Computed values

[vdW-DF3-opt2] BaPdCdGa in R3m, rhombohedral, under uniaxial strain of +2% in the [0001] direction: mean atomic volume = 26.2 Å³ per atom
[HSE] YScCu6 in P4/mmm: mean atomic volume = 15.6 Å³ per atom
[GGA-PBEsol] TaW2Ti in Imm2, orthorhombic: mean atomic volume = 16.1 Å³ per atom
[HSE] LaIr in C2/m, monoclinic: mean atomic volume = 30.8 Å³ per atom
[r²SCAN+rVV10] Cd2Zn5O7 in R3m, rhombohedral: mean atomic volume = 12.8 Å³ per atom
[r²SCAN] PbB2HfO6 in R-3: mean atomic volume = 12.3 Å³ per atom
[r²SCAN] Mo3HfCN3 in P4mm, tetragonal: mean atomic volume = 10.6 Å³ per atom
[WC] 6H-SiC in P63mc, +1.6% biaxial strain in the (0001) plane: mean atomic volume = 10.7 Å³ per atom; vs measured: unstrained SiC (6-layer polytype, P63mc): volume 10.36 Å³/atom (diffraction)